Computed values

TiC2O6 (space group C222)
functional: GW (G0W0 from PBE)
calculated band gap: 4.90 eV

Cs2HF (space group R-3m)
functional: GGA-PBEsol
volume: 28.3 Å³/atom

SnSi5C6 (space group P3m1), neutral Si vacancy (site 1 of 5), 48-atom cell, from the pure elements
functional: GGA-PBEsol
formation energy: 7.31 eV

Si3GeSn2 (space group I-4m2), (100) surface, 6.2 Å film, hydrogen-capped
functional: GGA-PBEsol
ionization potential: 4.60 eV

zinc-blende tin carbide, (110) facet, hydrogen-terminated film, 7.1 Å thick
functional: r²SCAN
ionization potential: 4.73 eV

beta-diplatinum silicide, (10-10) facet, film thickness 22.5 Å
functional: vdW-DF2
density of states within about 0.2 eV of the Fermi level: 0.242 states/eV per atom

VTaC2 (space group R-3m), (10-10) facet, film thickness 3.6 Å
functional: r²SCAN
density of states within about 0.2 eV of the Fermi level: 0.534 states/eV per atom

Ga3P2As (space group Imm2), (010) surface, 11.8 Å film
functional: HSE06@PBE
ionization potential: 5.52 eV

ordered Ga0.5Al0.5As0.75Sb0.25 (space group R3m)
functional: PET-OMat-S (machine-learned potential)
volume: 25.3 Å³/atom

NaGe3P3 (space group Pmc2_1), As replacing P (site 1 of 3), sublattice concentration 1/12
functional: HSE06@PBE
calculated widest gap near the Fermi level: 1.672 eV
calculated gap between filled and empty levels: 1.672 eV
experiment: undoped NaGe3P3 (Pmc21): optical gap 2.06 eV (at an unstated temperature, by diffuse reflectance)

WSiGe (space group P3212), (0001) surface, 4.5 Å film
functional: GGA-PBEsol
surface energy: 1.98 J/m2

ordered Mg0.5Cd0.5Se (space group R3m)
functional: r²SCAN
remark: doubtful: it includes the strain energy of another functional's geometry
formation energy: -1.11 eV/atom

BiSbSe2Te (space group R3m), As substituting for Te, 14.3% As
functional: LDA
calculated widest gap near the Fermi level: 0.227 eV
calculated gap between filled and empty levels: 0.000 eV
experiment: undoped BiSbSe2Te (tetradymite solid solution, R-3m): band gap 0.3 eV (77 K, scanning tunneling spectroscopy)

calcite-type gallium borate, Ge replacing Ga, sublattice concentration 1/8
functional: HSE06
calculated widest gap near the Fermi level: 3.425 eV
calculated gap between filled and empty levels: 1.336 eV
net spin moment of the cell: 1 μB
largest spin moment on one atom: 0.268 μB

ordered In0.5Al0.5As0.5Sb0.5 (space group R3m), Ge replacing As, sublattice concentration 1/7
functional: GGA-PBEsol
substitution energy: 0.72 eV

ordered CdS0.5Se0.5 (space group P4/mmm), (110) facet, film thickness 8.3 Å
functional: GGA-PBEsol
mean distance to the nearest neighbour: 2.698 Å
distance between the film's outermost nuclei: 5.801 Å
shortest distance between two atoms: 2.596 Å

cubic spinel zinc indate, neutral Zn-site vacancy, cell size N_atoms = 28
functional: GGA-PBEsol
calculated widest gap near the Fermi level: 1.407 eV
calculated gap between filled and empty levels: 0.000 eV

RbNa3Li4O4 (space group Pm)
functional: GGA-PBEsol
static dielectric constant: 11.5

VPtNi (space group Imm2)
functional: GGA-PBE
volume: 13.1 Å³/atom

ordered Na0.5Li0.5Ta0.5Nb0.5O3 (space group R3)
functional: GGA-PBE
calculated band gap: 3.21 eV

Li4Mg3Bi (space group Im-3m)
functional: GGA-PBEsol
volume: 20.1 Å³/atom

SnSi2N4 (space group P2_1/m), (010) facet, film thickness 7.6 Å
functional: PBEsol+D3(BJ)
remark: doubtful: the gap is so narrow that the bands may be crossed or inverted
calculated smallest direct gap: 0.107 eV

Ag3In (space group Cmmm), at a (110) biaxial strain of +0.5%
functional: revTPSS
density of states within about 0.4 eV of the Fermi level: 0.287 states/eV per atom

wurtzite indium nitride (space group P6_3mc)
functional: SevenNet-l3i5+D3(BJ) (machine-learned potential)
formation energy: -0.04 eV/atom
experiment: formation enthalpy -17 kJ/mol (298 K, Barin thermochemical tables)